K2Cd3SiP4 (P-3m1, no. 164) by r2SCAN meta-GGA → net spin moment 0.0 μB/atom
KPb2(CO3)2F (P6_3/mmc, no. 194) by HSE06 hybrid DFT → calculated bandgap energy 4.5 eV; vs experiment: band gap 3.9 eV (UV-vis absorption edge)
Mg8Cd15ZnS24 (P1, no. 1), (-111) surface by r2SCAN meta-GGA → surface energy per unit area 0.5 J/m^2
CaZnSi3O8 (P-1), interstitial F by the study of a defect (r2SCAN, against HSE06's band edges) → defect formation enthalpy at mid-gap EF under the growth conditions most favourable to the defect 1.29 eV, interstitial formation energy at mid-gap (elemental reference) -1.97 eV
K6CdBr8 (Fm-3m, no. 225) by r2SCAN+rVV10 → rigidity modulus 8 GPa, tensile modulus 22 GPa
TaNi6Ga (P4/mmm, no. 123) by r2SCAN meta-GGA → net spin moment 0.0 μB/atom
Ni3Bi2S2 (C2/m, no. 12) by r2SCAN+rVV10 → D_calc 8.67 g/cm3, formation energy ΔEcp relative to the most competing phases -19 meV/atom, crystal binding energy relative to isolated atoms 4.05 eV/atom, density of states at the Fermi level 0.29 per eV per atom; vs experiment: Ni3Bi2S2 (parkerite, Pmc21): density 8.4 g/cm³
Li4Hf3S8 (R-3m, no. 166) by HSE06 hybrid DFT → calculated minimum direct band gap 1.72 eV
Mo5C2 (C2/c) by DFT (PBEsol) → atomic volume 13 Å3/atom
Li6Mg (R-3, no. 148) by r2SCAN+rVV10 → net spin moment 0.0 μB/atom
NiV9O15 (P-1, no. 2), (01-2) surface by RPBE → ΔE_H (RPBE) 0.12 eV, ΔE_N (RPBE) 0.31 eV, hydrogen adsorption energy minus nitrogen adsorption energy calculated with the RPBE functional -0.19 eV
CaY5Bi6 (C2/m) by r2SCAN+rVV10 (remark: 100% if the elements aren't told apart) → relative area of the most exposed facet family in the Wulff construction 66 %
ScHfGe4 (Amm2, no. 38) by r2SCAN meta-GGA → equilibrium crystal shape (ECS) elongation 1.03, Wulff shape flatness 1.11, relative area of the most exposed facet family in the Wulff construction 29.6 %, Wulff-averaged surface energy 1.25 J/m^2, formation energy E_f of 5 nm NPs -0.364 eV/atom, equilibrium morphology sphericity 0.94
HfTeO5 (C2/c, no. 15) by r2SCAN meta-GGA → ion-clamped dielectric constant (r²SCAN) 4.12
AgCrZrS4 (Imma, no. 74) by r2SCANh → calculated bandgap energy 1.4 eV
Ni2HfSi (Pnma, no. 62) by r2SCAN meta-GGA → E_form -0.8 eV/atom